crystal  space group  system  functional  remark  result  measured
Hf4RhAu  P4/mmm, no. 123  -  PBEsol+DMFT  -  largest lasting magnetic moment of any d shell in the paramagnetic regime 0.072 μB; largest instantaneous d-shell moment m_inst 1.221 μB; mass enhancement m*/m 1.033  -
post-perovskite magnesium metagermanate  Cmcm, no. 63  (100) biaxial strain, ε = +0.5%  DFT (r2SCAN)  -  mean atomic volume 9.2 Å^3/atom  unstrained MgGeO3 (C2/c): volume 10.88 Å³/atom (293 K, diffraction)
CoSi (cobalt monosilicide)  Immm, no. 71  -  r2SCAN+rVV10  -  electronic DOS in a window of about ±0.2 eV centered on the Fermi energy 0.519 states/eV per atom; mean Fermi speed 3.054 10⁵ m/s  -
CaAg2Ge2  I4/mmm, no. 139  -1% uniaxial strain parallel to [110]  DFT (PBEsol)  without LO-TO splitting  top zone-centre optical mode 262 1/cm  -
ordered ScTe0.5Se0.5  P63/mmc, no. 194  -  PET-OMat-S (machine-learned potential)  -  heat of formation -1.42 eV/atom  -
Sn2Ta2O7  C2/m, no. 12  -  DFT (PBEsol)  -  highest Gamma-point phonon wavenumber of the calculated cell 815.6 1/cm  -
TaNi4Al5  P4/mmm, no. 123  -  SevenNet-0 (machine-learned potential)  -  arithmetic mean of the Voigt and Reuss shear moduli 32.98 GPa; VRH Young's modulus 93.24 GPa; elastic stiffness constant C11 198.9 GPa; elastic stiffness constant C12 175.9 GPa; elastic stiffness constant C13 167.3 GPa; elastic stiffness constant C33 199.8 GPa  -
Hf3Si2  P4/mbm  -2% biaxial strain in the (110) plane  DFT-LDA  -  electronic DOS in a window of about ±0.2 eV centered on the Fermi energy 0.706 states/eV per atom  -
ordered In0.8Al0.2As  I-4, no. 82  -  PBE0  -  computed band gap 1.43 eV  -
ordered Mg0.5Cd0.5SnO3  Pm, no. 6  -  hybrid DFT (HSE06)  -  conduction-band effective mass 0.30 mₑ  -
M-type yttrium orthotantalate  -  P = 4.5 GPa  DSH  -  computed band gap 6.85 eV  YTaO4 (C2/c) at ambient pressure: band gap 5.0 eV (transmittance)
Cu2ScAlS3Se  P1  -  PET-MAD-S 1.6 (machine-learned potential)  -  lowest optical phonon frequency at Γ (imaginary shown as negative) 61.00 1/cm  -
In5AlAs3Bi3  P3m1  -  DFT-LDA  -  computed band gap 0.00 eV  -
CaAgAsO4  Cmcm, no. 63  -  vdW-DF-cx  -  mean atomic volume 13.9 Å^3/atom  -
MgZrRhAl  F-43m, no. 216  -  mBJ  -  conduction-band effective mass 0.75 mₑ  -
SnGe2Sb2Te6  R3m, no. 160  P = 6 GPa  rVV10  -  electronic DOS in a window of about ±0.4 eV centered on the Fermi energy 0.286 states/eV per atom  -